Calculated properties

compound, space group, case, theory, remark, result, expt.
tetragonal MoAlN₂ (molybdenum aluminum nitride), P4/mmm, -, GGA-PBEsol, -, volume 9.4 Å³/atom, -
rhombohedral MnO (manganese oxide), R3̄m, uniaxially strained by +2% along [112̄0], GGA-PBEsol, -, lattice constant c 7.237 Å; density 5.633 g/cm³; mean distance to the nearest neighbour 2.161 Å; shortest distance from Mn to its first shell of neighbours 2.161 Å; longest distance from Mn to its first shell of neighbours 2.203 Å; mean transverse strain -0.728 %, "unstrained MnO (cubic, Fm-3m): density = 5.37 g/cm³ (298 K); unstrained MnO (rhombohedrally distorted rock salt, R-3m): a = 3.149, c = 7.591 Å (powder, neutron total scattering)"
zinc-blende AlP, -, (001) in-plane biaxial strain of -1.6%, r²SCAN, -, volume 20.1 Å³/atom, -
hexagonal intermetallic NdCo₂Al₉, P6/mmm, -, GGA-PBE, -, lattice constant a 7.861 Å; lattice constant c 3.849 Å, -
trigonal Al₆P₅As, P3m1, -, GGA-PBEsol, -, static permittivity 10.7, -
tetragonal intermetallic Fe₃Co₂Ni₃, P4̄m2, -, EAM (force field), -, volume 11.2 Å³/atom, -
monoclinic HfZrRe₂Si₂ (hafnium zirconium rhenium silicide), Pm, -, PW91, doubtful: it includes the strain energy of another functional's geometry, energy of formation -0.76 eV/atom, -
monoclinic WMo₂S₆ (tungsten molybdenum sulfide), Cm, uniaxially strained by +0.75% along [010], MACE-MPA-0+D3(BJ) (machine-learned potential), -, "energy relative to the unstrained cell 0.838 meV/atom; uniaxial stress, positive in tension 2.023 GPa", -
tetragonal SrTiO3, I4/mcm, +0.75% biaxial strain in the (001) plane, GGA-PBEsol, without LO-TO splitting, top optical phonon 813 cm-1, "unstrained SrTiO3 (cubic perovskite, Pm-3m): highest zone-centre phonon = 544 cm⁻¹ (single crystal, 300 K, infrared ellipsometry)"
trigonal Cu₂AlGaO₄ (copper aluminum gallium oxide), P3̄m1, (0001) in-plane biaxial strain of -1%, GW (G0W0@PBEsol), -, calculated smallest direct gap 3.296 eV, -
monoclinic intermetallic CuAl₃, C2/m, -, r2SCAN+D4, -, calculated band gap 0.00 eV, -
rhombohedral In₃GaO₆ (indium gallium oxide), R3, (101̄0) in-plane biaxial strain of -0.8%, GGA-PBEsol, -, mean electron mass 0.17 m_e, -
monoclinic Mo₄SSe₇, Cm, uniaxially strained by +1.6% along [010], GFN1-xTB (tight binding), doubtful: it relaxed to a cell whose proportions differ from the given one's by over 8%, mean electron mass 0.99 m_e, -
TaNbC2, P4/mmm, -, PET-OMat-S (machine-learned potential), -, bulk modulus 300 GPa, -
In5P2As2Sb, R3m, -, PET-OMAD-S (machine-learned potential), -, shear modulus (Hill average) 24.81 GPa; Young's modulus (Hill average) 64.49 GPa; elastic constant C11 89.85 GPa; elastic constant C12 37.15 GPa; elastic constant C13 31.93 GPa; elastic constant C33 101.7 GPa, -
orthorhombic Ga₆P₅As, C222, -, GFN1-xTB (tight binding), -, shear modulus (Hill average) 37.13 GPa; Young's modulus (Hill average) 94.02 GPa; Poisson's ratio (Hill average) 0.266; Vickers hardness (empirical estimate) 5.606 GPa; longitudinal speed of sound in a polycrystal 5.434 km/s; transverse speed of sound in a polycrystal 3.067 km/s, -